Within r²SCAN, Hg3Se2Te in No. 8 is found to have a volume of 31.5 Å³ per atom.
Ca2IrB in No. 160 was studied in PBEsol, where its volume equals 22.1 Å³ per atom.
Within PET-OMat-S (machine-learned potential), K6O2S in No. 162 (external pressure of 3 GPa) is found to have a volume of 27.3 Å³ per atom.
Within PBEsol, MgZn2Be3As3H3 in R3 is found to have a volume of 12.5 Å³ per atom.
Cu2Sb in Fm-3m was studied in HSE06, where its volume equals 18.6 Å³ per atom. In the lab, Cu2Sb (P4/nmm) shows a volume of 16.28 Å³/atom (diffraction).
SrPdP in No. 109 (ε_[100] = -1.5%, uniaxial) was studied in SG4, where its volume equals 20.9 Å³ per atom.
Sc2NbZn in No. 123 (biaxially strained by -1.2% in the (100) plane) was studied in HSE06, where its volume equals 19.5 Å³ per atom.
Within PBEsol, ordered In0.5Ga0.5Sb0.25As0.75 in No. 156 is found to have a volume of 26.9 Å³ per atom.
Nb4Mo3Pt in Pmmm was studied in HSEsol, where its volume equals 16.2 Å³ per atom.
Bi2Pd in No. 225 was studied in LDA, where its volume equals 24.9 Å³ per atom. In the lab, Bi2Pd (I4/mmm) shows a volume of 24.46 Å³/atom (diffraction).
Within PBEsol, TlSe-type In0.5Ga0.5Se is found to have a volume of 24.5 Å³ per atom.
Within HISS, Cu2CdGeSTe3 in No. 8 is found to have a volume of 26.1 Å³ per atom.
ScPtPd2 in P4/mmm (at 10 GPa) was studied in PBEsol, where its volume equals 14.6 Å³ per atom.
ordered Cd0.8Zn0.2S0.6Te0.4 in No. 160 was studied in HISS+SOC, where its volume equals 27.5 Å³ per atom.
Within PET-OMat-S (machine-learned potential), Rb2CdO2 in No. 139 is found to have a volume of 25.9 Å³ per atom.
Within HSE06, WRu3Co2 in No. 187 (remark: doubtful) is found to have a volume of 13.8 Å³ per atom.
CsAg2RhF6 in No. 148 was studied in r2SCAN+rVV10+SOC, where its volume equals 17.1 Å³ per atom.
Within r²SCAN, PtPdGe4 in No. 123 is found to have a volume of 18.2 Å³ per atom.
Within LDA, PbSc2S4 in No. 166 is found to have a volume of 21.4 Å³ per atom. Measurements on PbSc2S4 (Pnma) find a volume of 21.40 Å³/atom (diffraction).
Within HSE12s+SOC, BaAg2Ge2 in I4/mmm is found to have a volume of 23.2 Å³ per atom. In experiments on it, the volume is 22.42 Å³/atom (diffraction).
Within PBEsol, ordered In0.5Ga0.25Al0.25N in No. 156 is found to have a volume of 13.1 Å³ per atom.
Within vdW-DF-cx, ordered MgGeP0.5As0.5Bi in No. 5 is found to have a volume of 28.7 Å³ per atom.
Within TM, GeCu in No. 194 is found to have a volume of 14.8 Å³ per atom.
Pt2CuAl in No. 47 was studied in LDA, where its volume equals 13.3 Å³ per atom.
Within SCAN, ordered Ga0.5In0.5S in No. 160 is found to have a volume of 22.6 Å³ per atom.
Within HSE06, PbO2 in Pnnm is found to have a volume of 13.9 Å³ per atom. Experimentally, PbO2 (P42/mnm) has a volume of 13.87 Å³/atom (diffraction).
Within SevenNet-0 (machine-learned potential), SrTaNO2 in No. 99 is found to have a volume of 13.6 Å³ per atom.
Within LDA, Cd2Hg3STe4 in Cm (-2.4% uniaxial strain along [010]) is found to have a volume of 31.5 Å³ per atom.
Within MACE-MPA-0 (machine-learned potential), Lu2O2Te in No. 164 is found to have a volume of 17.7 Å³ per atom.
Within LDA, AgNCO in No. 63 (biaxially strained by +2% in the (100) plane) (remark: doubtful: it relaxed to a cell whose proportions differ from the given one's by over 8%) is found to have a volume of 13.0 Å³ per atom.
Within r²SCAN, ordered In0.5Al2.5N2As in No. 146 (biaxially strained by +1.6% in the (0001) plane) is found to have a volume of 16.1 Å³ per atom.
Within PET-MAD-S 1.6+D3(BJ) (machine-learned potential), Ga2Al4P3As3 in No. 115 is found to have a volume of 21.3 Å³ per atom.